Formula & Space group & System & Method & Result & experimental value \\
\hline
tetragonal GaZn$_2$AgS$_4$ & I$\bar{4}$2m, No. 121 & - & HSE06 & calculated min. direct gap 2.77 eV & - \\
monoclinic AuCoSe$_4$ & P2/m, No. 10 & - & r2SCAN & mass density 7.58 g/cm^3; E$_{hull}$ (compound itself excluded from the hull) -8 meV/atom; atomization energy per atom 3.26 eV/atom; N(E$_F$) 0.07 per eV per atom & - \\
Li2HgSiO4 & I-42m & - & r2SCAN & volume per atom 11.1 Å3/atom & - \\
tetragonal In$_3$AgSb$_2$Te$_2$ & P$\bar{4}$m2, No. 115 & - & r²SCAN+rVV10 & mass density 5.78 g/cm^3; E$_{hull}$ (compound itself excluded from the hull) 12 meV/atom; atomization energy per atom 2.95 eV/atom & - \\
orthorhombic V$_2$MnO$_5$ & Cmcm, No. 63 & - & r²SCAN+U & K$_0$ 106 GPa & - \\
β-InSe & P63/mmc & scheme: MBD-FI, parts: layers & HSE06+TS (on r²SCAN+rVV10's structures) & HSE06 exfoliation energy E$_{exf}$ with TS dispersion correction 18.1 meV/Å² & - \\
Mn23C6 & Fm-3m & - & r2SCAN & volume per atom 10.4 Å3/atom & volume 10.25 Å³/atom (298 K, diffraction) \\
Mg2CdO3 & P-3m1 & - & HSE06 & magnetic moment 0.00 μB/atom & - \\